First-principles data

Crystal & Space group & measured & Method & Result \\
\hline
As1 Cu3 S1 Se3 & R3m, rhombohedral & - & revPBE & density of states within about 0.2 eV of the Fermi level 0.625 states/eV per atom \\
Al2ScInN4 & R3m & - & PBEsol & hole mass (harmonic mean over directions) 0.692 m_e \\
manganous sulfide & P6_3/mmc, hexagonal & MnS (F-43m): volume = 21.95 Å³/atom (diffraction) & PBE & volume 16.1 Å³ per atom \\
ordered Mg0.2Cd0.8O & R3m, rhombohedral & - & MACE-MPA-0 (machine-learned potential) & shear modulus (Hill average) 20.73 GPa; Young's modulus (Hill average) 57.83 GPa; elastic constant C11 120.4 GPa; elastic constant C12 67.93 GPa; elastic constant C13 73.62 GPa; elastic constant C33 165.7 GPa \\